Relaxed structures from a DFT study of Re on Ge's site in Ge (Fd-3m)

They can include metastable forms and reference structures, such as a clean host or a free molecule. Learned potentials proposed many of the starting structures, and made any amorphous part.

A periodic cell (Ge53Re, charge -3), relaxed in HSE06 with forces of up to 0.24 eV/Å left:
54
Lattice="8.5147 -8.5147 0 8.5147 0 8.5147 0 -8.5147 8.5147" pbc="T T T"
Ge 7.96 -6.603 1.959
Ge 1.9 -0.525 1.954
Ge 4.964 -3.534 2.059
Ge 9.267 -10.579 3.505
Ge 6.429 -7.749 3.508
Ge 3.564 -4.934 3.555
Ge 7.782 -9.232 4.927
Ge 4.984 -6.383 4.935
Ge 10.64 -6.374 4.931
Ge 2.109 -3.522 4.935
Ge 7.836 -3.538 4.96
Ge 4.955 -0.673 4.956
Ge 9.28 -13.452 6.407
Ge 6.39 -10.63 6.406
Ge 12.061 -10.643 6.378
Ge 9.212 -7.805 6.368
Ge 3.577 -7.739 6.399
Ge 6.376 -4.95 6.379
Ge 7.797 -12.075 7.808
Ge 4.945 -9.222 7.806
Ge 10.634 -9.22 7.805
Ge 7.796 -6.382 7.804
Ge 13.481 -6.375 7.803
Ge 2.28 -6.244 7.841
Ge 4.958 -3.543 7.801
Ge 10.634 -3.525 7.806
Ge 7.758 -0.715 8.033
Re 9.29 -16.227 8.92
Ge 14.833 -10.695 9.246
Ge 9.217 -10.648 9.248
Ge 6.369 -7.798 9.247
Ge 12.064 -7.805 9.249
Ge 9.209 -4.95 9.249
Ge 6.433 -13.54 9.263
Ge 12.126 -13.407 9.274
Ge 3.474 -10.577 9.265
Ge 10.622 -12.076 10.685
Ge 7.794 -9.222 10.67
Ge 13.484 -9.23 10.68
Ge 4.942 -6.394 10.686
Ge 10.634 -6.381 10.666
Ge 7.787 -3.528 10.681
Ge 11.978 -16.381 12.02
Ge 9.148 -13.554 12.018
Ge 14.901 -13.497 12.107
Ge 6.356 -10.66 12.086
Ge 12.03 -10.629 12.107
Ge 9.215 -7.8 12.118
Ge 13.467 -12.061 13.505
Ge 10.625 -9.22 13.56
Ge 7.793 -6.391 13.559
Ge 12.031 -13.491 14.919
Ge 14.898 -16.381 14.977
Ge 9.143 -10.614 14.986

A periodic cell (Ge53Re, charge -1, net moment 2 μB), relaxed in HSE06:
54
Lattice="8.5147 -8.5147 0 8.5147 0 8.5147 0 -8.5147 8.5147" pbc="T T T"
Ge 7.896 -6.488 2.091
Ge 4.976 -3.538 2.106
Ge 2.048 -0.6 2.098
Ge 9.25 -10.618 3.541
Ge 6.405 -7.795 3.544
Ge 3.566 -4.948 3.561
Ge 7.808 -9.228 4.957
Ge 4.983 -6.381 4.96
Ge 10.653 -6.369 4.965
Ge 2.129 -3.541 4.966
Ge 7.827 -3.535 4.973
Ge 4.972 -0.693 4.968
Ge 9.264 -13.47 6.422
Ge 6.398 -10.633 6.403
Ge 12.069 -10.637 6.391
Ge 3.576 -7.78 6.402
Ge 9.229 -7.8 6.386
Ge 6.395 -4.957 6.391
Ge 7.812 -12.061 7.811
Ge 4.972 -9.221 7.812
Ge 10.649 -9.217 7.808
Ge 7.814 -6.38 7.808
Ge 13.489 -6.369 7.815
Ge 4.971 -3.544 7.798
Ge 10.654 -3.534 7.814
Ge 2.208 -6.346 7.851
Ge 7.749 -0.719 7.886
Re 9.243 -16.306 9.102
Ge 12.103 -13.438 9.231
Ge 14.869 -10.676 9.228
Ge 9.23 -10.637 9.244
Ge 6.392 -7.797 9.243
Ge 12.072 -7.8 9.243
Ge 9.231 -4.957 9.243
Ge 6.428 -13.507 9.251
Ge 3.521 -10.601 9.251
Ge 4.975 -6.366 10.65
Ge 10.653 -12.061 10.653
Ge 7.813 -9.215 10.661
Ge 13.492 -9.229 10.651
Ge 10.651 -6.378 10.658
Ge 7.811 -3.53 10.651
Ge 12.059 -16.307 12.061
Ge 9.218 -13.496 12.054
Ge 14.921 -13.477 12.084
Ge 6.386 -10.644 12.08
Ge 12.059 -10.63 12.085
Ge 9.233 -7.796 12.097
Ge 13.491 -12.054 13.488
Ge 10.648 -9.215 13.519
Ge 7.822 -6.372 13.518
Ge 14.899 -16.315 14.927
Ge 12.066 -13.473 14.916
Ge 9.21 -10.626 14.948

A periodic cell (Ge53Re, charge -1), relaxed in HSE06 with forces of up to 0.13 eV/Å left:
54
Lattice="8.5147 -8.5147 0 8.5147 0 8.5147 0 -8.5147 8.5147" pbc="T T T"
Ge 7.852 -6.414 2.103
Ge 4.977 -3.537 2.109
Ge 2.099 -0.665 2.103
Ge 9.243 -10.628 3.555
Ge 6.402 -7.785 3.553
Ge 3.563 -4.952 3.558
Ge 7.813 -9.216 4.965
Ge 4.97 -6.387 4.974
Ge 10.652 -6.377 4.968
Ge 2.129 -3.547 4.977
Ge 7.826 -3.53 4.978
Ge 4.981 -0.687 4.975
Ge 9.247 -13.484 6.411
Ge 6.4 -10.63 6.396
Ge 12.067 -10.628 6.388
Ge 3.548 -7.779 6.409
Ge 9.232 -7.797 6.398
Ge 6.4 -4.963 6.388
Ge 7.818 -12.055 7.802
Ge 4.977 -9.211 7.801
Ge 10.65 -9.217 7.814
Ge 7.814 -6.378 7.814
Ge 13.488 -6.381 7.803
Ge 4.975 -3.539 7.787
Ge 10.647 -3.538 7.805
Ge 2.098 -6.419 7.866
Ge 7.852 -0.659 7.87
Ge 6.405 -13.485 9.228
Ge 12.072 -13.471 9.203
Ge 3.546 -10.622 9.227
Ge 9.233 -10.642 9.246
Ge 14.907 -10.637 9.204
Ge 6.389 -7.795 9.246
Ge 12.075 -7.799 9.245
Ge 9.231 -4.952 9.245
Re 9.233 -16.312 9.254
Ge 10.662 -12.066 10.646
Ge 13.502 -9.225 10.646
Ge 4.963 -6.367 10.646
Ge 7.804 -3.527 10.647
Ge 7.816 -9.213 10.657
Ge 10.649 -6.38 10.656
Ge 12.062 -16.319 12.068
Ge 9.226 -13.481 12.07
Ge 14.908 -13.471 12.07
Ge 6.389 -10.639 12.076
Ge 12.073 -10.635 12.071
Ge 9.232 -7.796 12.096
Ge 13.49 -12.054 13.487
Ge 10.661 -9.222 13.497
Ge 7.805 -6.369 13.497
Ge 14.918 -16.323 14.926
Ge 12.066 -13.475 14.913
Ge 9.222 -10.622 14.927

A periodic cell (Ge53Re, charge -2, net moment 1 μB), relaxed in DD-RSH-CAM with forces of up to 0.14 eV/Å left:
54
Lattice="8.5147 -8.5147 0 8.5147 0 8.5147 0 -8.5147 8.5147" pbc="T T T"
Ge 7.92 -6.513 2.039
Ge 2.003 -0.589 2.039
Ge 4.972 -3.54 2.08
Ge 9.26 -10.604 3.53
Ge 6.421 -7.767 3.531
Ge 3.568 -4.944 3.558
Ge 7.802 -9.225 4.944
Ge 10.655 -6.375 4.947
Ge 4.978 -6.39 4.953
Ge 2.119 -3.537 4.955
Ge 7.832 -3.541 4.962
Ge 4.971 -0.686 4.959
Ge 9.269 -13.473 6.409
Ge 6.398 -10.633 6.396
Ge 12.071 -10.641 6.382
Ge 3.562 -7.759 6.404
Ge 9.228 -7.801 6.379
Ge 6.388 -4.957 6.382
Ge 7.808 -12.07 7.801
Ge 4.96 -9.222 7.799
Ge 10.648 -9.219 7.805
Ge 7.809 -6.38 7.805
Ge 13.497 -6.377 7.8
Ge 4.97 -3.544 7.801
Ge 10.651 -3.531 7.801
Ge 2.179 -6.348 7.86
Ge 7.796 -0.708 7.917
Re 9.25 -16.292 9.086
Ge 12.096 -13.449 9.226
Ge 14.877 -10.665 9.222
Ge 9.229 -10.648 9.239
Ge 6.38 -7.8 9.239
Ge 12.078 -7.8 9.239
Ge 9.228 -4.951 9.24
Ge 6.431 -13.519 9.252
Ge 3.51 -10.596 9.251
Ge 10.648 -12.074 10.657
Ge 7.808 -9.22 10.654
Ge 13.504 -9.222 10.656
Ge 4.955 -6.381 10.657
Ge 10.649 -6.379 10.655
Ge 7.806 -3.525 10.656
Ge 12.029 -16.348 12.043
Ge 9.197 -13.517 12.041
Ge 14.915 -13.487 12.077
Ge 6.377 -10.653 12.074
Ge 12.057 -10.628 12.076
Ge 9.229 -7.8 12.096
Ge 13.486 -12.057 13.481
Ge 10.65 -9.219 13.521
Ge 7.808 -6.38 13.521
Ge 14.911 -16.352 14.937
Ge 12.061 -13.482 14.91
Ge 9.192 -10.626 14.942

A periodic cell (Ge53Re, net moment 1 μB), relaxed in DD-RSH-CAM:
54
Lattice="8.5147 -8.5147 0 8.5147 0 8.5147 0 -8.5147 8.5147" pbc="T T T"
Ge 7.849 -6.416 2.109
Ge 4.976 -3.537 2.12
Ge 2.097 -0.663 2.111
Ge 6.403 -7.79 3.55
Ge 9.24 -10.626 3.553
Ge 3.565 -4.951 3.56
Ge 7.807 -9.221 4.978
Ge 4.973 -6.389 4.982
Ge 10.656 -6.374 4.976
Ge 2.127 -3.543 4.985
Ge 7.828 -3.534 4.982
Ge 4.98 -0.683 4.982
Ge 9.245 -13.481 6.402
Ge 6.393 -10.635 6.394
Ge 12.068 -10.627 6.381
Ge 3.548 -7.78 6.4
Ge 9.232 -7.797 6.389
Ge 6.401 -4.962 6.381
Ge 7.806 -12.063 7.808
Ge 4.964 -9.221 7.807
Ge 10.651 -9.215 7.826
Ge 7.813 -6.378 7.827
Ge 13.498 -6.372 7.809
Ge 4.978 -3.536 7.793
Ge 10.658 -3.531 7.811
Ge 2.102 -6.412 7.859
Ge 7.858 -0.66 7.871
Ge 6.403 -13.484 9.243
Ge 12.073 -13.471 9.186
Ge 3.545 -10.624 9.243
Ge 9.227 -10.647 9.23
Ge 14.911 -10.633 9.191
Ge 6.38 -7.801 9.23
Ge 12.083 -7.793 9.231
Ge 9.238 -4.947 9.231
Re 9.235 -16.308 9.26
Ge 10.66 -12.072 10.649
Ge 7.811 -9.217 10.665
Ge 13.504 -9.227 10.655
Ge 4.96 -6.365 10.651
Ge 10.654 -6.376 10.667
Ge 7.806 -3.522 10.653
Ge 12.062 -16.315 12.063
Ge 9.227 -13.484 12.064
Ge 14.913 -13.473 12.057
Ge 6.386 -10.64 12.077
Ge 12.066 -10.636 12.057
Ge 9.232 -7.797 12.082
Ge 13.489 -12.054 13.487
Ge 10.661 -9.224 13.501
Ge 7.804 -6.37 13.502
Ge 14.92 -16.324 14.92
Ge 12.07 -13.474 14.906
Ge 9.223 -10.626 14.919

A periodic cell (Ge53Re, net moment 1 μB), relaxed in DD-RSH-CAM:
54
Lattice="8.5147 -8.5147 0 8.5147 0 8.5147 0 -8.5147 8.5147" pbc="T T T"
Ge 7.804 -6.375 2.14
Ge 4.975 -3.538 2.136
Ge 2.149 -0.699 2.149
Ge 9.233 -10.647 3.566
Ge 6.388 -7.816 3.564
Ge 3.557 -4.959 3.562
Ge 7.821 -9.22 4.972
Ge 4.973 -6.376 4.977
Ge 10.644 -6.374 4.976
Ge 2.134 -3.559 4.988
Ge 7.819 -3.521 4.985
Ge 4.98 -0.7 4.978
Ge 9.236 -13.493 6.417
Ge 6.397 -10.635 6.391
Ge 12.063 -10.629 6.394
Ge 3.557 -7.812 6.393
Ge 9.232 -7.797 6.403
Ge 6.404 -4.961 6.393
Ge 7.821 -12.049 7.8
Ge 4.985 -9.215 7.803
Ge 10.649 -9.215 7.814
Ge 7.815 -6.378 7.814
Ge 13.477 -6.378 7.806
Ge 4.976 -3.539 7.782
Ge 10.644 -3.545 7.803
Ge 7.835 -0.63 7.843
Ge 2.108 -6.45 7.85
Ge 6.391 -13.467 9.209
Ge 12.063 -13.474 9.198
Ge 3.558 -10.638 9.21
Ge 9.23 -10.636 9.244
Ge 14.916 -10.634 9.2
Ge 6.39 -7.793 9.242
Ge 12.074 -7.801 9.244
Ge 9.233 -4.958 9.244
Re 9.231 -16.32 9.314
Ge 10.66 -12.061 10.635
Ge 13.499 -9.232 10.633
Ge 4.969 -6.358 10.631
Ge 7.809 -3.53 10.636
Ge 7.813 -9.21 10.651
Ge 10.651 -6.383 10.652
Ge 12.081 -16.283 12.08
Ge 9.238 -13.464 12.076
Ge 14.908 -13.464 12.062
Ge 6.395 -10.633 12.077
Ge 12.074 -10.64 12.063
Ge 9.232 -7.797 12.086
Ge 13.49 -12.054 13.481
Ge 10.656 -9.228 13.481
Ge 7.813 -6.361 13.479
Ge 14.907 -16.286 14.905
Ge 12.068 -13.471 14.907
Ge 9.233 -10.616 14.929

A periodic cell (Ge53Re, charge -3), relaxed in DD-RSH-CAM with forces of up to 0.28 eV/Å left:
54
Lattice="8.5147 -8.5147 0 8.5147 0 8.5147 0 -8.5147 8.5147" pbc="T T T"
Ge 1.892 -0.519 1.945
Ge 7.966 -6.608 1.952
Ge 4.964 -3.534 2.058
Ge 9.269 -10.574 3.5
Ge 6.433 -7.748 3.503
Ge 3.565 -4.934 3.555
Ge 7.781 -9.233 4.925
Ge 4.985 -6.385 4.931
Ge 10.64 -6.375 4.929
Ge 2.107 -3.521 4.932
Ge 7.838 -3.538 4.96
Ge 4.954 -0.671 4.955
Ge 9.282 -13.453 6.408
Ge 6.39 -10.63 6.407
Ge 12.06 -10.643 6.377
Ge 9.212 -7.805 6.366
Ge 3.577 -7.737 6.399
Ge 6.376 -4.952 6.377
Ge 7.798 -12.078 7.809
Ge 4.943 -9.222 7.807
Ge 10.634 -9.22 7.805
Ge 7.797 -6.382 7.804
Ge 13.482 -6.376 7.803
Ge 2.286 -6.238 7.842
Ge 4.958 -3.544 7.799
Ge 10.633 -3.523 7.806
Ge 7.759 -0.714 8.042
Re 9.295 -16.221 8.904
Ge 14.83 -10.698 9.248
Ge 9.217 -10.648 9.248
Ge 6.369 -7.799 9.248
Ge 12.065 -7.805 9.25
Ge 9.21 -4.949 9.25
Ge 6.436 -13.543 9.266
Ge 12.129 -13.405 9.28
Ge 3.471 -10.573 9.268
Ge 10.62 -12.077 10.688
Ge 7.794 -9.221 10.67
Ge 13.484 -9.23 10.682
Ge 4.942 -6.396 10.688
Ge 10.633 -6.381 10.667
Ge 7.787 -3.528 10.683
Ge 11.973 -16.386 12.015
Ge 9.144 -13.558 12.015
Ge 14.903 -13.5 12.11
Ge 6.357 -10.661 12.087
Ge 12.027 -10.627 12.11
Ge 9.215 -7.801 12.12
Ge 13.467 -12.061 13.503
Ge 10.623 -9.219 13.565
Ge 7.794 -6.393 13.565
Ge 12.031 -13.491 14.919
Ge 14.901 -16.387 14.981
Ge 9.138 -10.61 14.991

A periodic cell (Ge53Re, charge -1, net moment 2 μB), relaxed in DD-RSH-CAM:
54
Lattice="8.5147 -8.5147 0 8.5147 0 8.5147 0 -8.5147 8.5147" pbc="T T T"
Ge 7.903 -6.493 2.087
Ge 4.976 -3.538 2.105
Ge 2.041 -0.594 2.093
Ge 9.25 -10.616 3.539
Ge 6.407 -7.794 3.541
Ge 3.566 -4.948 3.561
Ge 7.807 -9.228 4.956
Ge 4.983 -6.383 4.959
Ge 10.653 -6.369 4.964
Ge 2.128 -3.541 4.966
Ge 7.828 -3.534 4.974
Ge 4.972 -0.692 4.967
Ge 9.266 -13.471 6.424
Ge 6.398 -10.634 6.403
Ge 12.068 -10.637 6.39
Ge 3.575 -7.778 6.404
Ge 9.229 -7.801 6.385
Ge 6.395 -4.959 6.39
Ge 7.812 -12.063 7.811
Ge 4.971 -9.222 7.812
Ge 10.648 -9.216 7.809
Ge 7.814 -6.38 7.808
Ge 13.489 -6.369 7.816
Ge 4.971 -3.544 7.796
Ge 10.654 -3.533 7.814
Ge 2.208 -6.347 7.856
Ge 7.75 -0.717 7.892
Re 9.244 -16.305 9.096
Ge 12.104 -13.437 9.231
Ge 14.868 -10.677 9.228
Ge 9.23 -10.638 9.244
Ge 6.392 -7.798 9.243
Ge 12.072 -7.8 9.243
Ge 9.231 -4.957 9.243
Ge 6.431 -13.51 9.254
Ge 3.518 -10.598 9.254
Ge 4.975 -6.366 10.649
Ge 10.653 -12.061 10.653
Ge 7.813 -9.214 10.661
Ge 13.492 -9.229 10.651
Ge 10.651 -6.379 10.659
Ge 7.811 -3.53 10.651
Ge 12.057 -16.308 12.058
Ge 9.218 -13.497 12.052
Ge 14.922 -13.478 12.084
Ge 6.386 -10.645 12.08
Ge 12.058 -10.628 12.086
Ge 9.233 -7.796 12.098
Ge 13.491 -12.054 13.486
Ge 10.647 -9.214 13.522
Ge 7.823 -6.373 13.521
Ge 14.901 -16.316 14.929
Ge 12.066 -13.472 14.916
Ge 9.209 -10.623 14.951

A periodic cell (Ge53Re, charge -1), relaxed in DD-RSH-CAM with forces of up to 0.12 eV/Å left:
54
Lattice="8.5147 -8.5147 0 8.5147 0 8.5147 0 -8.5147 8.5147" pbc="T T T"
Ge 7.854 -6.414 2.099
Ge 4.977 -3.537 2.109
Ge 2.098 -0.664 2.1
Ge 9.243 -10.627 3.554
Ge 6.403 -7.785 3.551
Ge 3.564 -4.952 3.558
Ge 7.813 -9.216 4.965
Ge 4.971 -6.387 4.973
Ge 10.652 -6.377 4.969
Ge 2.129 -3.547 4.976
Ge 7.826 -3.53 4.977
Ge 4.981 -0.687 4.975
Ge 9.249 -13.485 6.412
Ge 6.4 -10.631 6.396
Ge 12.067 -10.628 6.388
Ge 3.548 -7.777 6.41
Ge 9.232 -7.797 6.399
Ge 6.401 -4.963 6.388
Ge 7.819 -12.055 7.802
Ge 4.977 -9.209 7.8
Ge 10.649 -9.217 7.815
Ge 7.814 -6.378 7.815
Ge 13.487 -6.382 7.803
Ge 4.975 -3.54 7.784
Ge 10.646 -3.538 7.805
Ge 2.094 -6.425 7.871
Ge 7.855 -0.654 7.874
Ge 6.405 -13.485 9.225
Ge 12.071 -13.472 9.201
Ge 3.546 -10.622 9.225
Ge 9.233 -10.642 9.248
Ge 14.908 -10.636 9.202
Ge 6.389 -7.794 9.247
Ge 12.075 -7.8 9.246
Ge 9.23 -4.953 9.247
Re 9.232 -16.313 9.258
Ge 10.663 -12.067 10.646
Ge 13.502 -9.226 10.646
Ge 4.962 -6.365 10.645
Ge 7.803 -3.526 10.646
Ge 7.817 -9.212 10.658
Ge 10.648 -6.381 10.657
Ge 12.061 -16.318 12.066
Ge 9.226 -13.482 12.069
Ge 14.908 -13.471 12.07
Ge 6.389 -10.639 12.077
Ge 12.072 -10.635 12.071
Ge 9.232 -7.796 12.098
Ge 13.49 -12.054 13.487
Ge 10.662 -9.223 13.499
Ge 7.805 -6.368 13.499
Ge 14.918 -16.324 14.927
Ge 12.065 -13.475 14.913
Ge 9.221 -10.621 14.929
